{"compound": "HfZrO4", "space_group": "R-3m", "method": "PBEsol", "atomic volume [Å^3/atom]": 10.7}
{"compound": "AgCrO2", "space_group": "C2/m", "system": "+0.75% (010) biaxial strain", "method": "SevenNet-l3i5 (machine-learned potential)", "atomic volume [Å^3/atom]": 12.7, "experiment": "unstrained AgCrO2 (R-3m): volume 11.90 Å³/atom (diffraction)"}